Computed values

Compound  Symmetry  Case  Theory  Remark  Result  observed
PbSnSSe  Amm2  at 2 GPa  PBEsol  -  V/N 24.4 Å3/atom  -
BiSbSTe2  -  sheet  PBE  doubtful  VBM depth below vacuum 5.02 eV  -
ordered W0.5Mo0.5C  Pmm2, #25  under uniaxial strain of -1.6% in the [010] direction  r²SCAN  -  d_max from W to its first coordination shell 2.195 angstrom; average strain perpendicular to the loading direction 0.360 %  -
Sc2PbTe4  R-3m, #166  -  rVV10  -  lowest zone-center optical phonon frequency (negative if imaginary) 38.88 cm^-1  -
ordered Ge0.25Si0.75O2  Immm, #71  (010) in-plane biaxial strain of +1.5%  optB88-vdW  -  calculated VBM–CBM gap 3.40 eV  -
ordered Hf0.5Ti0.5N  P4/mmm, #123  -  r²SCAN  -  lowest zone-center optical phonon frequency (negative if imaginary) 206.5 cm^-1  -
In2CuSe3Br  P1, #1  under uniaxial strain of +2% in the [100] direction  PBEsol  -  average electron effective mass 0.16 m₀  -
ordered GeS0.75Se0.25  C2/m, #12  -  r²SCAN  -  volumetric mass density 4.783 g/cc; average nearest-neighbor distance 2.710 angstrom; a 12.78 angstrom; unit cell dimension b 3.854 angstrom; lattice parameter c 6.669 angstrom; conventional unit cell angle β 99.97 degrees  -
Mn2OSe  C2, #5  cell parameters taken from Cu2OSe  LDA  -  average nearest-neighbor distance 2.008 angstrom; mean distance between the manganese site and the 2 closest atoms 1.878 angstrom  -
PbGe  I-4m2, #119  -  rSCAN  doubtful: it includes the strain energy of another functional's geometry  E_f 0.35 eV/atom  -
AuAgBr2  P3m1, #156  -  PBE+D3(BJ)  -  volumetric mass density 7.312 g/cc; average nearest-neighbor distance 2.755 angstrom; a 4.210 angstrom; lattice parameter c 13.75 angstrom; mean distance between the bromine site and the 4 closest atoms 2.776 angstrom  -
Pt3SnSe8  -  two-dimensional structure  HSE06  -  calculated VBM–CBM gap 1.84 eV  -
YGa2InN4  I-4m2  -  PBEsol  without LO-TO splitting  top zone-centre optical mode 642 cm^-1  -
ordered CdS0.5Se0.5  P3m1, #156  (0001) in-plane biaxial strain of -4.5%  HSE06@PBE  -  calculated VBM–CBM gap 1.41 eV  -
FeRu  Pm-3m, #221  -  r²SCAN  doubtful  polycrystalline longitudinal sound velocity 6.079 km/s; aggregate shear-wave velocity VS 3.233 km/s; θD from elastic constants 455.8 K  -
Bi2SbTe3  P-3m1, #164  (0001) in-plane biaxial strain of -1.6%  r²SCAN  -  a 4.680 angstrom; lattice parameter c 10.36 angstrom; volumetric mass density 7.797 g/cc; average nearest-neighbor distance 3.196 angstrom; shortest Sb–neighbor distance in the first coordination shell 3.173 angstrom; d_max from Sb to its first coordination shell 3.173 angstrom  -
h-MgO  P63/mmc  at 4 GPa  LDA  -  V/N 10.4 Å3/atom  MgO (Fm-3m) at ambient pressure: volume = 9.34 Å³/atom (300 K, diffraction)
ordered TlCl0.5I0.5  Amm2, #38  -  LDA (VWN)  -  hole effective mass (harmonic mean over directions) 0.346 m₀  -
ZrSiC2  P3m1  -  RPBE  -  E_f -0.11 eV/atom  -
Al5Ni  C2/m, #12  -  r²SCAN  -  near-Fermi-level density of states (DOS, window half-width ≈ 0.2 eV) 0.364 states/eV per atom  -
TiNbPb2O6  P4/mmm, #123  (110) in-plane biaxial strain of +3.6%  PBE  doubtful: the k-mesh, or the interpolation on it, may be too coarse  near-Fermi-level density of states (DOS, window half-width ≈ 0.2 eV) 0.244 states/eV per atom  -
Cu2CdSnO4  P312  +3% biaxial strain in the (10-10) plane  PBEsol  -  near-Fermi-level density of states (DOS, window half-width ≈ 0.4 eV) 0.192 states/eV per atom; mean in-plane stress σ∥ (positive = tensile) 6.778 GPa  -
SnTiBa2O6  P4/mmm, #123  (001) in-plane biaxial strain of +3%  RPBE  doubtful  hole effective mass (harmonic mean over directions) 1.162 m₀  -
ZrTiO4  P21  -  TPSS  doubtful  average electron effective mass 2.11 m₀  -